At the DFT-LDA level, Ba₃SrNb₂O₉ (space group P3̄m1, #164) shows a calculated bandgap of 2.93 eV.
According to DFT (r2SCAN), MnPd2PtO6 (space group Cmmm) (remark: without LO-TO splitting) has a highest optical phonon frequency at Γ of 711 1/cm.
At the CHGNet 0.3.0 (machine-learned potential) level, GdVO₄ (space group P4/nbm, #125) (remark: without LO-TO splitting) shows a highest optical phonon frequency at Γ of 771 1/cm. When GdVO4 (I41/a) is measured, the highest zone-centre phonon is 830 cm⁻¹ (Raman).
According to hybrid DFT (HSE06), LaCu₃ (space group R3̄m, #166) has a calculated bandgap of 0.00 eV.